Computed values

MgZn4S4Se (R3m) was studied in r2SCAN, where its ε(0) equals 8.3. Ni4AgSb (C2/m) was studied in PBEsol, where its near-Fermi-level density of states (DOS, window half-width ≈ 0.2 eV) equals 0.853 states/eV per atom, its GH equals 45.61 GPa, its modulus of elasticity (Hill average) equals 126.2 GPa, its Poisson's ratio (Voigt–Reuss–Hill average) equals 0.383, its longitudinal acoustic velocity (polycrystalline average) equals 4.904 km s⁻¹ and its transverse acoustic velocity vT in polycrystalline form equals 2.133 km s⁻¹. Within MACE-MPA-0 (machine-learned potential), Ru3As2 (P-3m1) is found to have a volume of 15.5 A^3/atom. LuAu2GaS4 (I-4) was studied in r2SCAN, where its hole conductivity effective mass (directional harmonic mean) equals 1.630 m0. Within SOGGA, PtPd (P-6m2) is found to have an in-plane ρ0 × λ (⊥ c) of 3.891 10⁻¹⁶ Ω m², a c-axis resistivity–mean free path product of 8.015 10⁻¹⁶ Ω m² and a ΔE relative to the CuPt-type structure of 54.22 meV atom⁻¹. Cs2KMoF6 (Fm-3m) was studied in r2SCAN (remark: without LO-TO splitting), where its top zone-centre optical mode equals 528 1/cm. Ca3ZnO4 (Pm) was studied in mBEEF, where its volume equals 15.8 A^3/atom. Within PBEsol, ZrPdCu (I4mm) is found to have a C13 of 117.1 GPa, a C33 of 291.5 GPa, a C44 of 58.90 GPa, an orientationally averaged unscreened plasma frequency of 4.210 eV, an intraband plasma frequency ωp (E ∥ ab) of 4.463 eV and a Drude plasma energy ħω_p along the c axis of 3.652 eV. Within mBEEF, In3PAsSb (C2221) is found to have a volume of 29.6 A^3/atom. Within r2SCAN, NbSi (Pnma) is found to have a theoretical density of 6.550 g/cm3, a ⟨dNN⟩ of 2.507 Å, an a-axis lattice constant of 6.512 Å, a b lattice parameter of 3.753 Å, a c lattice constant of 5.020 Å and an average of the 7 shortest interatomic distances from the Nb site of 2.650 Å. ordered PbSe0.8Te0.2 (C2/m) was studied in LDA, where its formation energy from the elements equals -0.48 eV/atom. Within HSE06, D022 VNi3 (ε_biax = +1.5% in the (001) plane) is found to have a volume of 10.9 A^3/atom. As measured, unstrained VNi3 (I4/mmm) has a volume of 11.14 Å³/atom (diffraction). Lu2O2Te (P-3m1) (ε_biax = -1% in the (10-10) plane) was studied in DD-RSH-CAM+SOC, where its calculated smallest direct gap equals 1.210 eV. Within OFR2, PtNi5 (P-6m2) is found to have a near-Fermi-level density of states (DOS, window half-width ≈ 0.2 eV) of 1.881 states/eV per atom, a spin polarization around the Fermi energy of -81.38 % and a highest spin magnetic moment among all atomic sites of 0.730 μB. Within r2SCAN, HgF2 (Pnma) (uniaxial strain ε = +1% along [100]) is found to have a lowest zone-center optical phonon frequency (negative if imaginary) of 38.84 1/cm. Within PET-OMAD-S (machine-learned potential), ordered Cd0.8Zn0.2Se (I-4m2) is found to have a GH of 16.75 GPa, a modulus of elasticity (Hill average) of 45.49 GPa, a C11 of 80.10 GPa, a C12 of 31.82 GPa, a C13 of 47.23 GPa and a C33 of 67.86 GPa.